Computed values

According to HSE, a nanosheet of GeCrTe3 has an ionization potential (IP) of 5.3 eV.
At the r2SCAN+D3(BJ) level, a nanosheet of SnF4 (No. 139) (4 layers) shows an ionization potential (IP) of 11.3 eV.
According to r²SCAN, Ge5Si(010) surface (No. 44) (18.1 Å film, hydrogen-capped) has an ionization potential (IP) of 4.4 eV.
At the LDA level, Al2B3P5(010) surface (No. 8) (3.4 Å film) shows an ionization potential (IP) of 5.8 eV.
At the GGA-PBEsol level, Al6P3Sb2As(100) surface (No. 5) (6.1 Å film) shows an ionization potential (IP) of 5.2 eV.
At the PBEsol+D3 level, SiGe2N4(010) surface (No. 11) (7.6 Å film) shows an ionization potential (IP) of 5.9 eV.
According to HSE06@PBE, the (010) surface of SiO2 (Pna21) (14.3 Å film) has an ionization potential (IP) of 9.5 eV. When SiO2 (amorphous) is measured, the ionisation energy is 9.4 eV.
According to r²SCAN, Na2SeO4(010) surface (No. 70) (10.4 Å film) has an ionization potential (IP) of 7.5 eV.
At the GGA-PBEsol level, a nanosheet of WSSe (remark: doubtful) shows an ionization potential (IP) of 5.1 eV.
According to HSE06@PBE, a nanosheet of SrH4O3 (No. 26) (1 layer) has an ionization potential (IP) of 7.2 eV.
At the PBEsol+D3(BJ) level, a nanosheet of Al6Te2SSe3 (remark: doubtful) shows an ionization potential (IP) of 5.3 eV.
At the r²SCAN level, a nanosheet of WS2 (No. 194) (3 layers) shows an ionization potential (IP) of 5.3 eV. When WS2 (R3m) is measured, the ionisation energy is 5.74 eV (film, 1 layer).
According to GGA-PBEsol, the (010) surface of GeSc2SeTe3 (Imm2) (5.9 Å film) has an ionization potential (IP) of 4.6 eV.
According to HSE06@PBE, a slab cut parallel to the (110) plane of HgTe (about 7 Å thick, with Se for the outermost Te) has an ionization potential (IP) of 5.8 eV.
According to PBE+D3(BJ), a nanosheet of Sb2SeTe2 (No. 160) (2 layers) (remark: doubtful) has an ionization potential (IP) of 4.4 eV.
According to r²SCAN, Al2GeSiO7(010) surface (No. 8) (11.8 Å film) has an ionization potential (IP) of 7.4 eV.
At the PBEsol+D3 level, a nanosheet of BiSbTe3 (No. 12) (1 layer) shows an ionization potential (IP) of 5.0 eV.
According to PBE0@PBE, Mg3P2(111) surface (No. 224) (7.0 Å film) has an ionization potential (IP) of 5.0 eV.
At the HSE06@PBE level, a nanosheet of MoSSe (No. 164) (3 layers) (remark: doubtful) shows an ionization potential (IP) of 5.4 eV.
According to LDA, NaYO2(11-20) surface (No. 166) (5.1 Å film) has an ionization potential (IP) of 4.2 eV.
At the GGA-PBEsol level, antifluorite Mg2Sn(111) surface (No. 225) (7.9 Å film) shows an ionization potential (IP) of 3.6 eV.
According to revPBE, a nanosheet of Cr2O5 (No. 59) (2 layers) (remark: doubtful) has an ionization potential (IP) of 6.2 eV.
At the PBE+D3 level, tetragonal SiS2(110) surface (No. 122) (7.6 Å film) shows an ionization potential (IP) of 6.7 eV.
At the PBE+D3(BJ) level, a sheet of Sb2Te3 (R-3m) (1 layer) shows an ionization potential (IP) of 4.9 eV.